We ran MGGAC on AlB2-type TbB2 and found that its average DOS within approximately ±0.2 eV of the Fermi level is 0.443 states/eV per atom, its mean Fermi velocity ⟨vF⟩ is 3.945 10⁵ m/s, its near-EF spin polarization is -47.32 % and its maximum spin magnetic moment on a single atom is 6.106 Bohr magnetons. When it is measured, the ordered moment is 8.3 μB (for Tb, 5 K, neutron powder diffraction).

When C_N (site 2 of 6) in Al2ScN3 in #8 (C doping level: 16.7%) is calculated with WC (remark: doubtful), the calculated max. energy gap near EF is 1.830 eV.

When Al3Ni4Fe in #65 is calculated with EAM (force field) (remark: not the ground state), the Debye temperature ΘD from the average sound velocity is 384.0 K.

When Ta substituting for La in rhombohedral LaAlO3 in R-3c (1 in 8) is calculated with PBEsol, the a-axis length is 5.343 Å, the lattice constant c is 13.09 Å and the volume change per atom is -0.045 %.

We ran HSE06 on Ba2TiSe4 in I4/mmm (remark: doubtful: it includes the strain energy of another functional's geometry) and found that its formation energy from the elements is -1.83 eV per atom.

We ran HSE06+D3(BJ) on a 2D sheet of Bi2Sb4S4Te5 in #8 (1L) and found that its calculated Eg (direct) is 1.108 eV and its hole eff. mass (directional harmonic avg.) is 0.296 m₀.

We ran HSE06 on Se_Mg in CaIrO3-type MgSiO3 (Se doping level: 8.33%) and found that its calculated max. energy gap near EF is 3.538 eV and its calculated energy separation between the highest filled and lowest empty states is 2.730 eV. When undoped MgSiO3 (enstatite, Pbca) is measured, the band gap is 8.8 eV (300 K, normal-incidence specular reflectance).

We ran r²SCAN on neutral Nb_Hf (11-fold site) in Sn2NbHf6 in #157 (27 atoms per supercell) and found that its average DOS within approximately ±0.4 eV of the Fermi level is 0.653 states/eV per atom.

We ran PBEsol on RuSr3C4 in #12 and found that its wavenumber of the lowest-lying optical phonon at the Brillouin zone centre (negative if imaginary) is 78.18 1/cm.

We ran PBEsol on a (11-20)-oriented wurtzite AlP surface in #186 (d_slab = 7.7 Å) and found that its electron affinity (EA) is 4.08 eV.

We ran LDA on the (101) surface of La4YGa5 in P4/mmm (7.2 Å film) and found that its electron work function is 3.53 eV.

When a (010)-oriented Y6As5Bi surface in #12 (d_slab = 12.4 Å) is calculated with optB88-vdW, the electron work function is 3.87 eV.

When neutral V_S (site 2 of 7) in Mo3NbS7Se in #8 (24 atoms per supercell) is calculated with HSE06+D3(BJ), the average DOS within approximately ±0.4 eV of the Fermi level is 0.221 states/eV per atom.

We ran HSE12s+SOC on NbTaC2 in #160 and found that its calculated bandgap energy is 0.00 eV.

When neutral V_Ag (4-fold site) in AlCoAg2F7 weberite (44 atoms per supercell) is calculated with r²SCAN+rVV10, the net spin magnetisation per cell is 13 Bohr magnetons and the maximum spin magnetic moment on a single atom is 2.874 Bohr magnetons.

We ran r²SCAN on a (111)-oriented GaMg3 surface in #221 (d_slab = 5.0 Å) and found that its mean nearest-neighbour distance is 2.983 Å, its separation of the film's two opposite outermost atomic planes is 2.620 Å and its minimum interatomic distance is 2.983 Å.

When BeZn3S4 in P-43m is calculated with PBEsol, the electron effective mass is 0.23 m₀.

When a (010)-oriented Co3Fe2Mn surface in #65 (d_slab = 4.0 Å) is calculated with r²SCAN, the magnetization M is 2.46 μB per atom.

We ran r²SCAN on a neutral S vacancy (6-fold site) in AgInS2 in R3m (28-atom cell, from the pure elements) and found that its defect formation enthalpy ΔHf is 1.89 eV.

We ran PET-OMat-S (machine-learned potential) on CaCsI3 in #167 and found that its cell volume per atom is 47.7 Å^3/atom.

We ran HSE06 on BiSc4TeS2 in #47 and found that its calculated bandgap energy is 0.00 eV.

When a (100)-oriented In2AuBaGe surface in #107 (d_slab = 7.0 Å) is calculated with r²SCAN, the electron work function is 3.65 eV.

We ran PBEsol on a neutral Mg vacancy (site 1 of 2) in Mg7TiH16 in Fm-3m (24-atom cell) (remark: doubtful) and found that its near-EF spin polarization is 32.49 %.

We ran PBEsol on a (110)-oriented GaNi2V surface in #123 (d_slab = 5.6 Å) and found that its average DOS within approximately ±0.2 eV of the Fermi level is 0.973 states/eV per atom.